DFT results

Formula & Space group & Case & Functional & Remark & Result & experiment \\
\hline
PAsO$_{4}$ & Pnma & -3% (100) biaxial strain, out-of-plane dimension fixed & GLLB-SC & doubtful & conduction-band effective mass 1.31 mₑ & - \\
Ta$_{3}$NbC$_{4}$ & C2/m & under uniaxial strain of +0.5% in the [001] direction & r2SCAN meta-GGA & - & longest Nb bond length in the first coordination shell 2.256 Å; average Poisson strain -0.121 % & - \\
Ca2HfZrO6 & Fm-3m & - & DFT (PBEsol) & - & volume per atom 13.6 Å3/atom & - \\
LiBiO3 & R-3c & on the lattice of LiNbO3 & HSE06@PBE & - & theoretical energy gap 2.50 eV & unstrained LiBiO3 (Pccn): optical gap 1.7 eV (diffuse reflectance) \\
La2I3Br3 & P-6 & -3% biaxial strain in the (11-20) plane & DFT (PBEsol) & - & theoretical direct band gap 2.433 eV & - \\
WSnSSe3 & P3m1 & - & MS2 & doubtful: it includes the strain energy of another functional's geometry & formation energy -0.24 eV per atom & - \\
WMoO$_{6}$ & P4mm & biaxial ε$_{∥}$ = +2%, (001) plane & HSE06@PBE & - & theoretical direct band gap 1.766 eV & - \\
TiSeTe & P-6m2 & - & r2SCAN meta-GGA & - & DOS near E$_{F}$ (about ±0.2 eV) 0.369 states/eV per atom & - \\
YSc$_{4}$InN$_{6}$ & P4mm & - & MACE-MPA-0 (machine-learned potential) & - & K$_{0}$ 172 GPa & - \\
TaNbAs2 & Imm2 & +1% biaxial strain in the (001) plane & PET-OMat-S (machine-learned potential) & without LO-TO splitting & ω$_{max}$(Γ) 264 cm-1 & - \\
Sn$_{3}$HfZr$_{2}$O$_{9}$ & Cmmm & - & SevenNet-0 (machine-learned potential) & - & lowest ω$_{opt}$(Γ) (< 0 if imaginary) -192.6 cm-1 & - \\
HfTeSe & P3m1 & - & optB88-vdW & - & formation energy -1.15 eV per atom & - \\
AuBi$_{3}$ & P4/mmm & - & SevenNet-0 (machine-learned potential) & - & volume per atom 32.2 Å3/atom & - \\
tetragonal BaTiO3 & P4mm & +0.75% biaxial strain in the (001) plane & DFT (PBE) & without LO-TO splitting & ω$_{max}$(Γ) 556 cm-1 & unstrained BaTiO3 (P4mm): highest zone-centre phonon 515 cm⁻¹ (single crystal, Raman) \\
rutile RuO$_{2}$ & - & - & GFN1-xTB (tight binding) & - & volume per atom 10.6 Å3/atom & volume 10.46 Å³/atom (diffraction) \\
scrutinyite-type SnO$_{2}$ & - & biaxial ε$_{∥}$ = -1%, (010) plane & RPBE & - & theoretical direct band gap 1.539 eV & SnO2 (Pbcn): band gap 3.74 eV (film, optical transmission) \\
ZrSeTe & P63mc & - & PBE+D3(BJ) & doubtful & DOS near E$_{F}$ (about ±0.2 eV) 0.225 states/eV per atom & - \\
WVS2Te2 & P-6m2, no. 187 & - & DFT (PBE) & - & magnetic moment per atom 0.15 μB per atom & - \\
PbSrTi$_{2}$O$_{6}$ & P4mm & - & DFT (PBE) & - & theoretical energy gap 1.94 eV & Pb0.5Sr0.5TiO3 (alloy): optical gap 3.55 eV (film) \\
GeSi$_{3}$O$_{8}$ & C2 & biaxial ε$_{∥}$ = -0.75%, (001) plane & DFT (PBE) & - & m$_{h}$* (harmonic average over directions) 2.401 mₑ; strain energy per atom 0.571 meV per atom; average in-plane stress (σ$_{xx}$ + σ$_{yy}$)/2 (tensile > 0) -0.410 GPa & - \\
GaAl$_{5}$P$_{3}$As$_{3}$ & P3m1 & under 1 GPa & r2SCANh & - & theoretical direct band gap 2.572 eV & - \\
RuRhCo$_{2}$ & C2/m & - & PET-OMat-S (machine-learned potential) & - & K$_{0}$ 180 GPa & - \\
MgHgSeTe & P3m1 & - & r2SCAN meta-GGA & doubtful: it includes the strain energy of another functional's geometry & formation energy -0.69 eV per atom & - \\
BaCdAsF & P4/nmm & under uniaxial strain of +2% in the [001] direction & DFT (PBEsol) & - & lowest ω$_{opt}$(Γ) (< 0 if imaginary) 56.77 cm-1 & - \\